First-principles data

- Pd$_{2}$AuZn$_{6}$(10$\bar{1}$0) (P$\bar{6}$2m, #189), slab thickness = 12.7 Å: r²SCAN density of states within about 0.2 eV of the Fermi level 0.313 states/eV per atom
- CeAgAs2 (P4/nmm, tetragonal), neutral silver-on-cerium antisite, vs. pure elements, 32 atoms/cell: BEEF-vdW (remark: doubtful: it includes the strain energy of another functional's geometry) formation energy 4.01 eV
- Ga2AlAs2Sb (Pm), neutral Sb-on-As antisite (site 3 of 4), 24-atom cell, from the pure elements: PBEsol+D3 (remark: doubtful: it includes the strain energy of another functional's geometry) formation energy 0.41 eV
- SrPdZnGa (R3m, #160), Sr-site La (La$_\text{Sr}$), 1 of 8 replaced: r²SCAN lattice constant a 4.385 Å, lattice constant c 16.27 Å, mean distance from the doped site to its 11 nearest neighbours 3.334 Å, change in volume per atom -0.841 %
- Sc$_{3}$SnO(100) (P4/mbm, #127), slab thickness = 12.3 Å: optB88-vdW density of states within about 0.2 eV of the Fermi level 1.075 states/eV per atom
- Ti$_{2}$CO (I4$_{1}$/amd, #141), C-site Si (Si$_\text{C}$), 1 of 8 replaced: GGA-PBEsol substitution energy 4.10 eV
- rutile SnO2 (P42/mnm), Mg substituting for Sn, 1 in 8: MVS calculated widest gap near the Fermi level 2.230 eV, calculated gap between filled and empty levels 0.000 eV [experimental value: SnO2 (P42/mnm): band gap 3.7 eV (n-type)]
- WMoSe$_{4}$ (R3m, #160): HSE calculated widest gap near the Fermi level 1.412 eV, calculated gap between filled and empty levels 1.412 eV [experimental value: Mo0.5W0.5Se2 (monolayer, P63/mmc): optical gap 1.57 eV (monolayer, 300 K, photoluminescence)]
- ZrCuGeAs (P4/nmm), (100) surface, 7.4 Å film: GGA-PBEsol density of states within about 0.2 eV of the Fermi level 0.562 states/eV per atom
- Zr$_{5}$Cu$_{2}$Al (I4/mmm, #139): GGA-PBEsol density of states within about 0.2 eV of the Fermi level 0.773 states/eV per atom, shear modulus (Hill average) 48.45 GPa, Young's modulus (Hill average) 127.3 GPa, elastic constant C11 162.9 GPa, elastic constant C12 85.00 GPa, elastic constant C13 92.72 GPa
- CsNa$_{2}$H$_{2}$F (Immm, #71), neutral F-site vacancy (V$_\text{F}$), 30 atoms/cell: BEEF-vdW net spin moment of the cell 1 μB, largest spin moment on one atom 0.025 μB
- W3MoS6Se2 (Imm2): HSE06+D3(BJ) calculated widest gap near the Fermi level 1.230 eV, calculated gap between filled and empty levels 1.230 eV
- KAg$_{2}$VO$_{4}$(100) (I$\bar{4}$2m, #121), slab thickness = 11.6 Å: HSE calculated band gap 2.65 eV
- Hf$_{2}$RuRh (Fm$\bar{3}$m, #225): HSE density of states within about 0.2 eV of the Fermi level 0.666 states/eV per atom, mean Fermi velocity 4.893 10⁵ m/s
- Zr2CoPtCu2Al2 (P-4m2): r²SCAN lattice constant a 4.378 Å, lattice constant c 6.303 Å, density 8.490 g/cm³, mean distance to the nearest neighbour 2.671 Å, mean distance from Co to its 8 nearest neighbours 2.659 Å
- Ga4B3As7 (Cm): GGA-PBEsol calculated gap between filled and empty levels 0.195 eV
- Au$_{3}$In$_{4}$ (C2/m, #12), neutral In-site vacancy (V$_\text{In}$) (10-fold site), 28-atom cell, Au-rich growth conditions: GGA-PBEsol formation energy 0.68 eV
- CaRuNiGa$_{2}$ (I$\bar{4}$m2, #119): MACE-MPA-0 (machine-learned potential) (remark: without LO-TO splitting) highest zone-center phonon frequency 231 cm⁻¹
- SnGeS$_{2}$Se$_{2}$ (Cm, #8), 2D form, 4L: rev-vdW-DF2 (remark: doubtful) ionization potential 5.65 eV
- La$_{2}$AgCu$_{3}$As$_{4}$ (P$\bar{4}$m2, #115), neutral O at an interstitial site (O$_\text{i}$), 30 atoms/cell: r²SCAN density of states within about 0.4 eV of the Fermi level 0.193 states/eV per atom
- HfZr5N6 (P-6m2), Pb substituting for Zr (site 1 of 3), 1 in 20: SG4 (remark: doubtful: it includes the strain energy of another functional's geometry) substitution energy 7.09 eV
- SrCu$_{3}$Ge$_{2}$(100) (C2/m, #12), slab thickness = 21.3 Å: r²SCAN surface energy 1.08 J/m²
- Ta2Nb5 (R-3m): vdW-DF-C09 density of states within about 0.2 eV of the Fermi level 1.439 states/eV per atom
- Mo3Te4 (R-3), Cd substituting for Mo, 1 in 12: GGA-PBEsol substitution energy 1.46 eV
- ZrTaAlC (P6$_{3}$mc, #186): GGA-PBEsol density of states within about 0.2 eV of the Fermi level 0.313 states/eV per atom
- CaCu$_{2}$S$_{2}$(11$\bar{2}$0) (P$\bar{3}$m1, #164), slab thickness = 11.5 Å: HSE calculated band gap 2.26 eV
- AlZrTaO$_{6}$(100) (P4$_{2}$nm, #102), slab thickness = 7.0 Å: r²SCAN+D3(BJ)-ATM calculated smallest direct gap 3.622 eV
- hafnium titanate (HfTiO$_{4}$) (Pnc2, #30): GGA-PBEsol lattice constant a 5.011 Å, lattice constant b 4.755 Å, lattice constant c 5.630 Å
- zircon-type LuVO4 (I41/amd), Na substituting for Lu, 1 in 6: vdW-DF (remark: doubtful: it includes the strain energy of another functional's geometry) substitution energy 8.97 eV
- V$_{8}$Au(110) (I4/mmm, #139), slab thickness = 6.3 Å: vdW-DF3-opt1 work function 4.82 eV
- silicon(IV) oxide (SiO$_{2}$) (Cmc2$_{1}$, #36), O-site F (F$_\text{O}$) (site 2 of 5), 1 of 16 replaced: TM net spin moment of the cell 1 μB, largest spin moment on one atom 0.154 μB
- Nb$_{2}$AlC MAX phase, C-site Br (Br$_\text{C}$), 1 of 8 replaced: rev-vdW-DF2 (remark: doubtful: it includes the strain energy of another functional's geometry) substitution energy 5.35 eV